DFT-PBE predicts that Ba2Au2Te2S (space group R-3m) has a volume of 33 Å³ per atom.

DFT (r2SCAN) gives RbOCN (space group Ama2) a high-frequency dielectric constant ε∞ (r2SCAN) of 2.34.

PBEsol+DMFT at 600 K with a fixed double counting gives Pt2Mo-type VNi2 (space group Immm) (double counting: fixed, kelvin: 600) a proportion of states on the magnetic ions at the poorer edge of the DMFT band gap, defined as 0 if the gap is absent or set by a broad band of 0.0 %.

HSE06+D3 gives LiBiS2 (space group I41/amd) a net magnetic moment μ of 0.0 μB/atom.

hybrid DFT (HSE06) predicts that KBa2GaSe4 (space group I-42m) has a calculated band gap of 2.9 eV.

DFT (r2SCAN) predicts that BaHf2O5 (space group Cmmm) has a calculated smallest direct band-gap energy Eg,dir of 4.01 eV.

DFT (r2SCAN) predicts that HgVO3 (space group C2/m) has a density ρ of 6.42 g/cm3, an energy above the convex hull of competing phases of 12 meV per atom and a cohesive energy of the solid of 4.60 eV atom⁻¹.

DFT (r2SCAN) predicts that YbMgS2 (space group P4/mmm) has a density ρ of 5.42 g/cm3, a cohesive energy of the solid of 4.39 eV atom⁻¹ and an electronic DOS g(EF) of 0.237 per eV per atom.

r²SCAN+rVV10 predicts that SrInAlAs2 (space group P-3m1) has a formation energy per atom of -0.8 eV atom⁻¹.

DFT-PBE gives Zr6VPb (space group Pm-3) a density ρ of 7.57 g/cm3, an energy above the convex hull of competing phases of 93 meV per atom, a cohesive energy of the solid of 5.68 eV atom⁻¹ and an electronic DOS g(EF) of 1.45 per eV per atom.

DFT-PBE gives LaIr3Si2 (space group Imma) a volume of 17 Å³ per atom.

DFT (r2SCAN) predicts that SmGa4 (space group I4/mmm) has a volume of 20 Å³ per atom.

r²SCAN+rVV10 predicts that LiCoMoCl6 (space group Pnn2) has a net magnetic moment μ of 0.0 μB/atom.

DFT (r2SCAN) gives RhOF (space group Pmn21) a net magnetic moment μ of 0.0 μB/atom.

DFT (r2SCAN) predicts that Ag3BO3-II (space group R-3c) has a volume of 15 Å³ per atom. Experimentally, Ag3BO3 (R32) has a volume of 13.59 Å³/atom (diffraction).

DFT (r2SCAN) predicts that CaZr2H7 (space group I41md) has a formation energy per atom of -0.5 eV atom⁻¹.

DFT (r2SCAN) gives Sc4Be3Ge4 (space group P3m1) a formation energy per atom of -0.6 eV atom⁻¹.

r²SCAN+D4 gives SiH2Te (space group P21/c) a calculated smallest direct band-gap energy Eg,dir of 2.44 eV.

DFT-PBE gives Eu2HfO4 (space group P21/c) a density ρ of 8.47 g/cm3, an energy above the convex hull of competing phases of 28 meV per atom and a cohesive energy of the solid of 6.38 eV atom⁻¹.

r²SCAN+rVV10 predicts that Tl3PbBr5 (space group P41) has a net magnetic moment μ of 0.0 μB/atom.

DFT (r2SCAN) gives LuMg2TaN4 (space group P4122) a density ρ of 8.56 g/cm3, an energy above the convex hull of competing phases of 28 meV per atom and a cohesive energy of the solid of 5.84 eV atom⁻¹.

DFT (r2SCAN) predicts that KSeH (space group P21/m) has a density ρ of 2.56 g/cm3, an energy above the convex hull of competing phases of -72 meV per atom and a cohesive energy of the solid of 2.73 eV atom⁻¹.

DFT (r2SCAN) predicts that cotunnite-type UO2 has a largest site-resolved magnetic moment of 1.63 μB, a saturation magnetization of 0.60 T and a ferromagnetic stabilization energy relative to the lowest competing magnetic order of 14 meV per magnetic atom. Experiment gives UO2 (fluorite, Fm-3m) an ordered moment of 1.74 μB (for U, 5 K).

DFT (r2SCAN) gives PbF3 (space group R-3m) (without spin polarization) a volume of 15 Å³ per atom.

DFT (r2SCAN) gives Ti3Ni3SiP2 (space group P-62m) a net magnetic moment μ of 0.0 μB/atom.

DFT (r2SCAN) gives LiGdS2 (space group I41/amd) a largest site-resolved magnetic moment of 6.96 μB, a saturation magnetization of 0.00 T and a ferromagnetic stabilization energy relative to the lowest competing magnetic order of -3 meV per magnetic atom.

hybrid DFT (HSE06) predicts that sanbornite (BaSi2O5) has a volume of 15 Å³ per atom. In experiments on it, the volume is 15.05 Å³/atom (diffraction).

DFT (r2SCAN) gives ZrReP (space group Pnma) a density ρ of 10.87 g/cm3, an energy above the convex hull of competing phases of 134 meV per atom, a cohesive energy of the solid of 6.44 eV atom⁻¹ and an electronic DOS g(EF) of 0.43 per eV per atom.

r²SCAN+rVV10 predicts that alpha-V2O5 (space group Pmmn) has a volume of 12 Å³ per atom. Experiment gives V2O5 (Pmmn) a volume of 12.91 Å³/atom (diffraction).

r²SCAN+U predicts that CrHfF6 (space group P-1) has a B0 of 9 GPa.

hybrid DFT (HSE06) predicts that β-cristobalite SiO2 (space group Fd-3m) has a calculated band gap of 7.2 eV. Experiment gives SiO2 (amorphous, fused silica) a band gap of 9.0 eV (298 K).

the learned potential PET-MAD, at its own relaxed structure and not DFT's gives Cs6HgBiF2 (space group Fm-3m) a MLIP-optimized volume of 41.89 Å³ per atom, a ML-potential formation energy at its own relaxed geometry of -1.373 eV atom⁻¹ and a ML-potential energy above competing phases at the potential's own optimised structure of 27 meV per atom.